1. ordered CdS$_{0.5}$Se$_{0.5}$ (space group P3m1): DFT-PBEsol incompressibility 56 GPa
2. AlBNSb (space group P-6m2): PBE+D3(BJ) incompressibility 70 GPa
3. ZnBe$_{3}$S$_{2}$Te$_{2}$ (space group R3m): DFT-PBE incompressibility 65 GPa
4. cesium bromide (space group Pm-3m), same cell size and shape as TlBr: DFT-r2SCAN incompressibility 46 GPa [experiment: unstrained CsBr (CsCl structure, Pm-3m): bulk modulus 15.9 GPa (298 K, adiabatic)]
5. vacancy-ordered double perovskite Cs2PdI6, on the lattice of Rb2PdI6: DFT-PBEsol incompressibility 17 GPa
6. Pd$_{2}$Ba (space group Fd-3m), same cell size and shape as CaPd$_{2}$: DFT-PBEsol incompressibility 155 GPa
7. TiAgAl2 (space group R3m): PET-OMat-S (machine-learned potential) incompressibility 92 GPa
8. MnS (space group R-3m): DFT-PBE incompressibility 78 GPa [experiment: MnS (alabandite, Fm-3m): bulk modulus 72 GPa (powder, isothermal, static compression)]
9. TiHf$_{2}$CN$_{2}$ (space group P3m1): SevenNet-l3i5 (machine-learned potential) incompressibility 233 GPa
10. Au$_{3}$RbBrICl$_{2}$ (space group P4/mmm): PET-OMat-S (machine-learned potential) (remark: doubtful: it relaxed to a cell whose proportions differ from the given one's by over 8%) incompressibility 17 GPa
11. SrRa$_{2}$P$_{2}$O$_{8}$ (space group R-3m): PET-MAD-S 1.6 (machine-learned potential) incompressibility 70 GPa
12. ordered Sn$_{0.25}$Si$_{0.75}$O$_{2}$ (space group P2/m): MACE-MPA-0+D3(BJ) (machine-learned potential) incompressibility 264 GPa
13. FePd$_{3}$ (space group Pm-3m), same cell size and shape as Ni$_{3}$Fe: EAM (force field) incompressibility 501 GPa [experiment: FePd3 (atomically ordered cubic (Cu3Au type), Pm-3m): bulk modulus 183 GPa (high-pressure powder neutron diffraction)]
14. B1 yttrium antimonide: DFT-PBE incompressibility 61 GPa [experiment: bulk modulus 66 GPa (NaCl type)]
15. Sb (space group Pm-3m): PBE+D3(BJ) incompressibility 65 GPa [experiment: Sb (rhombohedral, R-3m): bulk modulus 38.2 GPa]
16. Cr$_{4}$C$_{3}$N (space group Pm-3m): PET-OMat-S (machine-learned potential) (remark: not the ground state) incompressibility 217 GPa
17. Li$_{3}$SbTe$_{4}$ (space group P-43m): MACE-MPA-0+D3(BJ) (machine-learned potential) incompressibility 4 GPa
18. Pb$_{3}$S$_{2}$Se (space group P-3m1): optB88-vdW incompressibility 55 GPa
19. chalcopyrite magnesium silicon arsenide (space group I-42d): DFT-r2SCAN incompressibility 66 GPa
20. rock-salt ScP (space group Fm-3m): DFT-PBEsol incompressibility 104 GPa
21. GaAlCu$_{2}$O$_{4}$ (space group P-3m1): DFT-PBE incompressibility 159 GPa
22. PdNi3Si8 (space group Cmmm): SevenNet-0 (machine-learned potential) incompressibility 138 GPa
23. β-tin nitride: DFT-PBEsol incompressibility 114 GPa [experiment: Sn3N4 (γ, spinel, Fd-3m): bulk modulus 149 GPa (equation of state)]
24. sodium (space group Im-3m): PET-OMat-S (machine-learned potential) incompressibility 8 GPa [experiment: bulk modulus 6.8 GPa (bcc, 298 K)]